First-principles data

When AgCu3Al4Te8 (space group P1, #1) is calculated with derived from a search for surface states (r2SCAN+rVV10) (remark: may differ on a face or cut of like energy), the share of the crystal's semilocal gap that the face keeps is 92 %.

We ran r2SCAN+rVV10 on K3TeCl (space group P21/m) and found that its formation energy is -1.6 eV per atom.

When TiGa3 (space group Pm-3m, #221) is calculated with r²SCAN, the net magnetic moment is 0.0 μB per atom.

Measurements on KSbP2S6 (P21) find an optical gap of 2.9 eV (give or take 0.1, at room temperature, by diffuse reflectance, on a powder) and a band gap of 2.9 eV (powder, 295 K, UV-vis diffuse reflectance). When KSbP2S6 (space group P21, #4) is calculated with HSE, the theoretical least direct gap is 3.11 eV and the theoretical band gap with spin-orbit coupling is 3.04 eV.

We ran r2SCAN+rVV10 on Sr3EuO4(010) (space group Cmmm, #65) and found that its surface energy is 0.7 J/m².

When Sn5O6 (space group P21/c, #14) is calculated with r2SCAN+rVV10, the volume is 17 Å³ per atom.

When Th2Co2Tl(010) (space group Cmmm, #65) is calculated with r²SCAN (remark: on the Th side of (010), N next to Th, H to Co and Th), the barrier to splitting adsorbed NH3 in r2SCAN is 0.60 eV, the energy of NH3's fragments side by side in r2SCAN is -1.65 eV and the transition-state energy for splitting NH3 in r2SCAN is -0.043 eV.

We ran HSE on Ga2Sn2O7 (space group C2/c, #15) and found that its theoretical band gap is 3.3 eV.

As measured, MnNi3 (Pm-3m) has a volume of 11.60 Å³/atom (diffraction). We ran OFR2 on L12 MnNi3 (space group Pm-3m, #221) and found that its volume is 11 Å³ per atom.

We ran GGA-PBEsol on Sc3Te(130) (space group Cmcm, #63) and found that its surface energy is 1.1 J/m².

We ran r²SCAN on the (130) surface of La5IrSe4 (space group I4/m) and found that its surface energy is 0.6 J/m².

We ran r²SCAN on SrWN3(100) (space group P21/c, #14) and found that its surface energy is 1.3 J/m².

We ran r²SCAN on Lu31BiO32(O2)16 (space group Cm, #8) and found that its net magnetic moment is 0.0 μB per atom.

When TcRhAl2 (space group Fm-3m) is calculated with r²SCAN, the density is 7.81 g/cm³, the energy above competing phases is 121 meV/atom, the cohesive energy is 5.43 eV/atom and the states at Fermi level is 0.91 per eV per atom.

When barium monoaluminate (space group Pnma, #62) is calculated with r²SCAN, the shear modulus is 72 GPa and the Young's modulus is 178 GPa.

When SrIn3(10-11) (space group P63/mmc, #194) is calculated with r2SCAN+rVV10, the work function is 3.7 eV.

When SrNi2Ge2 (space group I4/mmm, #139) is calculated with r²SCAN, the volume is 18 Å³ per atom.

We ran r²SCAN on Mn3Fe (space group P4/mmm, #123) and found that its volume is 13 Å³ per atom.

As measured, MgZn3Te4 (alloy, F-43m) has a band gap of 2.4 eV (UV-vis-NIR transmittance). We ran QSGW with the vertex on MgZn3Te4 (space group I-42m) and found that its band gap by QSGW with the vertex is 2.96 eV and its least direct gap by QSGW with the vertex is 2.96 eV.

When AgPS (space group Pnma, #62) is calculated with r²SCAN, the volume is 21 Å³ per atom.

When Ca16Al24Cr3MoO64 (space group I-4, #82) is calculated with r²SCAN, the formation energy is -3.1 eV per atom.

We ran DD-r2SCANH with spin-orbit coupling on ordered Cd0.5Zn0.5Te (space group I-42d, #122) and found that its theoretical band gap is 1.9 eV.

When Hf2BBi (space group P63/mmc, #194) is calculated with r²SCAN, the volume is 19 Å³ per atom.

We ran r²SCAN on cryolite-type trisodium hexafluorochromate and found that its shear modulus is 28 GPa and its Young's modulus is 72 GPa.